Task: estimate the DFT (r2SCAN) result for MnB$_2$ (manganese diboride) (space group P6/mmm) ((11$\bar{2}$0) biaxial strain, ε$_∥$ = -3.6%, ε$_⊥$ = 0) (remark: not the ground state; without LO-TO splitting).
Answer: top zone-centre optical mode 874 1/cm

Q: What does DFT (PBE) give for ordered Mg$_{0.75}$Zn$_{0.25}$O (space group Pm$\bar{3}$m) ((001) biaxial strain, ε$_∥$ = +1.6%, ε$_⊥$ = 0)?
A: The E$_{strain}$ is 4.961 meV per atom and the avg. in-plane stress (+ = tension) is 5.229 GPa.

Task: estimate the PW91 result for AgAl$_2$Cl$_8$Cu (space group P$\bar{4}$).
Answer: CBM effective mass 1.11 m_e

Task: estimate the DFT (r2SCAN) result for B$_2$GaN$_2$P (space group P3m1).
Answer: mass density 4.256 g/cc, avg. NN distance r$_{NN}$ 1.653 angstrom, cell length a 3.018 angstrom, unit-cell parameter c 7.437 angstrom and mean Ga-site bond distance (CN = 3) 1.905 angstrom

Q: What does LAK give for CdPbSe$_2$ (space group P$\bar{4}$m2) (remark: doubtful: it includes the strain energy of another functional's geometry)?
A: The ΔH$_f$ is -0.61 eV/atom.

Q: What does DFT (PBE) give for ordered Sc$_{0.4}$In$_{0.2}$Al$_{0.4}$N (space group R$\bar{3}$m) (-3.6% equibiaxial strain in (11$\bar{2}$0))?
A: The unit-cell parameter c is 36.73 angstrom, the mass density is 5.429 g/cc, the avg. NN distance r$_{NN}$ is 2.080 angstrom, the shortest Sc–neighbor distance in the first coordination shell is 2.160 angstrom, the longest center-to-vertex distance in the Sc coordination polyhedron is 2.206 angstrom and the strain perpendicular to the (11$\bar{2}$0) plane is 2.101 %.

Q: What does HSE06@PBE give for ordered Sn$_{1.5}$Ge$_{1.5}$N$_4$ (space group C2) (+1% [100] uniaxial strain)?
A: The theoretical band gap is 1.79 eV.

Q: What does DFT-LDA give for AuCuSn2 (space group R-3) (+2% biaxial strain in the (0001) plane, other dimensions held)?
A: The avg. NN distance r$_{NN}$ is 2.618 angstrom, the shortest Sn–neighbor distance in the first coordination shell is 2.654 angstrom and the longest center-to-vertex distance in the Sn coordination polyhedron is 2.930 angstrom.

Q: What does DFT (PBE) give for La$_2$PtSi$_6$ (space group Amm2)?
A: The theoretical band gap is 0.00 eV.

Task: estimate the DFT (PBEsol) result for Cu3Au-type Pt$_3$Ti (+2.4% equibiaxial strain in (001)).
Answer: theoretical band gap 0.00 eV

Q: What does HSE06@PBE give for Hf$_2$O$_6$Zr (space group P$\bar{3}$m1) (at p = 10 GPa)?
A: The theoretical minimum direct energy gap is 5.688 eV.

Q: What does MACE-MPA-0 (machine-learned potential) give for Al$_8$HfMn$_4$ (space group I4/mmm)?
A: The mean atomic volume is 14.4 Å³/atom.

Task: estimate the SevenNet-l3i5 (machine-learned potential) result for AuBe5-type Ni$_5$Zr ((111) biaxial strain, ε$_∥$ = +2.4%, ε$_⊥$ = 0).
Answer: E$_{strain}$ 18.51 meV per atom and avg. in-plane stress (+ = tension) 9.317 GPa

Q: What does optB86b-vdW give for ordered Al$_{0.25}$In$_{0.75}$Sb$_{0.5}$P$_{0.5}$ (space group Cmm2) (at p = 3 GPa)?
A: The theoretical minimum direct energy gap is 0.221 eV.

Task: estimate the SevenNet-0 (machine-learned potential) result for AlCu$_2$O$_4$Sc (space group P2/m).
Answer: ΔH$_f$ -2.22 eV/atom

Q: What does DFT (PBEsol) give for Ge$_2$SiZr (space group Pmm2)?
A: The mean atomic volume is 19.5 Å³/atom.

Task: estimate the MACE-MPA-0 (machine-learned potential) result for CsBiNb₂O₇ (space group #123).
Answer: B$_0$ 76 GPa

Task: estimate the DFT-LDA result for ordered AlAs$_{0.5}$Sb$_{0.5}$ (space group P3m1) (+2% [1$\bar{1}$00] uniaxial strain).
Answer: mean atomic volume 25.8 Å³/atom

Q: What does rev-vdW-DF2 give for CoFe$_2$Ni (space group P4/mmm) (ε = -2.25% along [100], all other strain components zero) (remark: doubtful: it includes the strain energy of another functional's geometry)?
A: The E$_{strain}$ is 9.171 meV per atom.

When Ag (Fm-3m) is measured, the shear modulus is 27 GPa (isotropic), the Young's modulus is 75 GPa (fcc), the C11 is 124 GPa (single crystal, 300 K) and the C12 is 93.7 GPa (single crystal, 298 K).
Q: What does DFT (r2SCAN) give for Ag (space group Fm-3m)?
A: The electronic density of states near the Fermi level (within about 0.2 eV) is 0.257 states/eV per atom, the Fermi velocity averaged over the Fermi surface is 14.74 10⁵ m/s, the Hill-averaged shear modulus G$_H$ is 29.60 GPa, the Young's modulus (Voigt–Reuss–Hill average) is 81.10 GPa, the elastic stiffness constant C$_{11}$ is 124.8 GPa and the elastic stiffness constant C$_{12}$ is 93.52 GPa.

Q: What does HSE06@PBE give for Ag2InGaS4 (space group I-4)?
A: The theoretical minimum direct energy gap is 1.746 eV.

Task: estimate the PET-OMat-S (machine-learned potential) result for RuPd2Co3Si3 (space group Amm2).
Answer: Hill-averaged shear modulus G$_H$ 77.25 GPa, Young's modulus (Voigt–Reuss–Hill average) 205.4 GPa, polycrystalline Poisson's ratio ν (Hill average) 0.330, aggregate compressional wave velocity V$_P$ 5.984 km/s, polycrystalline transverse sound velocity 3.018 km/s and elastic-constant Debye temperature T$_D$ 434.0 K

Experiment gives MgSe (zincblende, F-43m) a band gap of 4.0 eV.
Q: What does LAK give for wurtzite magnesium selenide (space group P6$_3$mc)?
A: The theoretical band gap is 3.73 eV.

Q: What does PBE+D3(BJ) give for PbSnSb2 (space group R3m)?
A: The ΔH$_f$ is 0.18 eV/atom.

Task: estimate the SevenNet-l3i5 (machine-learned potential) result for ordered Cd$_{0.5}$Mg$_{0.5}$Te (space group P3m1).
Answer: mean atomic volume 35.5 Å³/atom

Q: What does optB86b-vdW give for MgPb2S2Se (space group Imm2) (+1.5% biaxial strain in the (100) plane)?
A: The CBM effective mass is 0.24 m_e.

Q: What does rigid-ion Morse (force field) give for Mg$_2$O$_3$Zn (space group P$\bar{3}$m1) (+1.2% equibiaxial strain in (0001))?
A: The mean atomic volume is 9.5 Å³/atom.

Q: What does DFT (PBEsol) give for CNZr$_2$ (space group R$\bar{3}$m) (-0.75% [11$\bar{2}$0] uniaxial strain)?
A: The average strain perpendicular to the loading direction is 0.167 %.

Task: estimate the optB88-vdW result for LaSc (space group P4/mmm) (+1% equibiaxial strain in (001)).
Answer: mean atomic volume 30.7 Å³/atom

Q: What does DFT (PBE) give for Al$_4$Sr (space group I4/mmm) (-1.5% [001] uniaxial strain)?
A: The lowest ω$_{opt}$(Γ) (< 0 if imaginary) is 51.84 1/cm.

Q: What does DFT (PBEsol) give for Al$_2$NiRh (space group P4/mmm)?
A: The ΔH$_f$ is -0.85 eV/atom.

Q: What does DFT-LDA give for C$_8$Si$_7$Ti (space group P3m1) (-4.5% equibiaxial strain in (0001))?
A: The strain perpendicular to the (0001) plane is 1.389 %.